Computed values

TaW₂B₄ (Immm) | r2SCAN meta-GGA | second-order elastic constant C44 255 GPa | second-order elastic constant C55 237 GPa | second-order elastic constant C66 266 GPa
Ba₃Zn₂Sb₂As₂ (C2/m) | r2SCAN+rVV10 | second-order elastic constant C44 34.6 GPa | second-order elastic constant C55 25.4 GPa | second-order elastic constant C66 24.4 GPa | second-order elastic constant C15 6.5 GPa | second-order elastic constant C25 4.2 GPa | second-order elastic constant C35 8.2 GPa
CuTe₂Cl (P2₁/c) | r2SCAN+rVV10 | second-order elastic constant C46 -0.1 GPa
Ni₃Pt₂Si₂ (C2/m) | r2SCAN meta-GGA | second-order elastic constant C46 -18.4 GPa
NiCu₂Al₆ (Immm) | r2SCAN meta-GGA | second-order elastic constant C44 64.2 GPa | second-order elastic constant C55 54.1 GPa | second-order elastic constant C66 64.7 GPa
TaPd₆Zn (P4/mmm) | r2SCAN meta-GGA | second-order elastic constant C11 261 GPa | second-order elastic constant C12 168 GPa | second-order elastic constant C13 155 GPa | second-order elastic constant C33 245 GPa | second-order elastic constant C44 104 GPa | second-order elastic constant C66 103 GPa
Pd₄Zn₃In (R3̄m) | r2SCAN meta-GGA (remark: elastically unstable) | second-order elastic constant C11 221 GPa | second-order elastic constant C12 128 GPa | second-order elastic constant C13 110 GPa | second-order elastic constant C33 204 GPa | second-order elastic constant C44 25.8 GPa | second-order elastic constant C14 -36.9 GPa
C₁₆H₂₄Mn₂N₂O₁₀ (P1̄) | r2SCAN+rVV10 | second-order elastic constant C24 2.4 GPa | second-order elastic constant C25 3.5 GPa | second-order elastic constant C26 -6.9 GPa | second-order elastic constant C34 7.1 GPa | second-order elastic constant C35 5.9 GPa | second-order elastic constant C36 4.0 GPa
Sc₅Pd₄In (P4/mmm) | r2SCAN meta-GGA | second-order elastic constant C11 156 GPa | second-order elastic constant C12 83.6 GPa | second-order elastic constant C13 87.8 GPa | second-order elastic constant C33 133 GPa | second-order elastic constant C44 46.8 GPa | second-order elastic constant C66 45.7 GPa
rutile GeO2 (P42/mnm) | r2SCAN meta-GGA | second-order elastic constant C11 328 GPa | second-order elastic constant C12 186 GPa | second-order elastic constant C13 179 GPa | second-order elastic constant C33 586 GPa | second-order elastic constant C44 158 GPa | second-order elastic constant C66 262 GPa; vs experiment: C11 = 337.2 GPa (rutile structure, 298 K), C12 = 188.2 GPa (rutile structure, 298 K), C13 = 187.4 GPa (single crystal, ultrasonics), C33 = 599.4 GPa (rutile structure, 298 K), C44 = 161.5 GPa (rutile structure, 298 K), C66 = 258.4 GPa (single crystal, ultrasonics)
Sc₆SiP₂Te₃ (C2/m) | r2SCAN meta-GGA | second-order elastic constant C11 172 GPa | second-order elastic constant C12 31.2 GPa | second-order elastic constant C13 37.7 GPa | second-order elastic constant C22 148 GPa | second-order elastic constant C23 59.9 GPa | second-order elastic constant C33 142 GPa
C₂₄H₂₀N₂O₁₂ (P1̄) | r2SCAN+rVV10 | second-order elastic constant C24 12.6 GPa | second-order elastic constant C25 -9.1 GPa | second-order elastic constant C26 3.2 GPa | second-order elastic constant C34 8.6 GPa | second-order elastic constant C35 -6.8 GPa | second-order elastic constant C36 -3.2 GPa
CaAgF₆ (P1̄) | r2SCAN meta-GGA | second-order elastic constant C44 57.7 GPa | second-order elastic constant C55 15.1 GPa | second-order elastic constant C66 20.2 GPa | second-order elastic constant C14 14.5 GPa | second-order elastic constant C15 3.7 GPa | second-order elastic constant C16 1.9 GPa
RbSb₂Se₄ (P1̄) | r2SCAN+rVV10 | second-order elastic constant C24 4.1 GPa | second-order elastic constant C25 1.4 GPa | second-order elastic constant C26 -0.5 GPa | second-order elastic constant C34 -6.5 GPa | second-order elastic constant C35 5.4 GPa | second-order elastic constant C36 -0.7 GPa
Pt₃Ag₂ (R3̄m) | r2SCAN meta-GGA | second-order elastic constant C11 341 GPa | second-order elastic constant C12 150 GPa | second-order elastic constant C13 132 GPa | second-order elastic constant C33 271 GPa | second-order elastic constant C44 32.5 GPa | second-order elastic constant C14 -12.8 GPa
NiSn (Pbam) | r2SCAN meta-GGA | second-order elastic constant C11 238 GPa | second-order elastic constant C12 85.5 GPa | second-order elastic constant C13 82.3 GPa | second-order elastic constant C22 183 GPa | second-order elastic constant C23 99.3 GPa | second-order elastic constant C33 219 GPa